DFT results

Experiment gives PbSnO3 (Fd-3m) at ambient pressure a band gap of 2.8 eV (powder, UV-vis diffuse reflectance). According to r²SCAN, cubic perovskite PbSnO₃ (Pm3̄m) (external pressure of 2.5 GPa) has a calculated energy gap of 2.4 eV.

According to WC, MgS (P6₃mc) has a calculated energy gap of 3.2 eV.